| crystal | symmetry | case | theory | remark | volume per atom [Å³/atom] | lab value |
|---|---|---|---|---|---|---|
| SnGeSe2 | No. 166 | - | PET-OMat-S (machine-learned potential) | - | 25.2 | - |
| Al3GaZn6O12 | No. 8 | (001) in-plane biaxial strain of -1% | SevenNet-l3i5 (machine-learned potential) | - | 11.0 | - |
| 1T-HfSe2 | P-3m1 | -0.5% biaxial strain in the (0001) plane | PET-OMat-S+D3(BJ) (machine-learned potential) | - | 24.1 | - |
| GaSc4N5 | No. 139 | - | PBE | - | 11.2 | - |
| NiCo5Ru | No. 8 | uniaxial strain ε = +2.4% along [010] | PBE | - | 11.5 | - |
| SnMg2GeO6 | No. 8 | (100) in-plane biaxial strain of -1% | PBEsol | - | 11.7 | - |
| Sn2STe | No. 123 | pressurized to 2 GPa | PBE | - | 28.0 | - |
| Zr2SrBaO6 | No. 123 | (110) in-plane biaxial strain of -0.8% | rigid-ion Morse (force field) | - | 14.4 | - |
| Cu2ZnSnS4 | I-4 | +1% biaxial strain in the (001) plane | PBE+D3(BJ) | - | 19.9 | unstrained Cu2ZnSnS4 (I-4): volume 20.02 Å³/atom (293 K, diffraction) |
| SnTi5N6 | No. 12 | - | PBE | - | 10.2 | - |
| NbPb2ScO6 | No. 123 | - | PBEsol | - | 13.3 | - |
| Ni2Pd | No. 139 | FM spin arrangement | PBE | - | 12.5 | - |
| WSn2SiO8 | No. 160 | - | r2SCAN | - | 26.5 | - |
| B4 MgO | - | - | LDA | - | 11.4 | MgO (Fm-3m): volume 9.34 Å³/atom (diffraction) |
| Cd2AsPTe6 | No. 8 | uniaxial strain ε = -0.75% along [010] | PBE+D3(BJ) | - | 30.4 | - |
| MoBaS4 | No. 88 | - | AM05 | - | 27.9 | - |
| rock salt ZnO | - | - | PBE+D3(BJ) | - | 9.9 | ZnO (P63mc): volume 11.80 Å³/atom (diffraction) |
| Al4HfZrC5 | R3m | +1.2% biaxial strain in the (0001) plane | PBEsol | - | 12.0 | - |
| L12 FeNi3 | No. 221 | pressurized to 7.5 GPa | PBEsol | - | 10.3 | FeNi3 (Pm-3m) at ambient pressure: volume 11.14 Å³/atom (diffraction) |
| TiCa2GeN4 | No. 82 | - | PBEsol | doubtful: the cell's symmetry or starting geometry may have kept it from a lower structure | 13.7 | - |
| Cd6MgSeTe6 | Cm | - | PET-OMAD-S (machine-learned potential) | - | 33.2 | - |
| Ta2Mo2S5Se3 | Pm | - | PBE+D3(BJ) | - | 19.0 | - |
| MoWP3As | No. 8 | - | r2SCAN | - | 15.3 | - |
| NbScLa2 | No. 25 | - | PBE | - | 28.4 | - |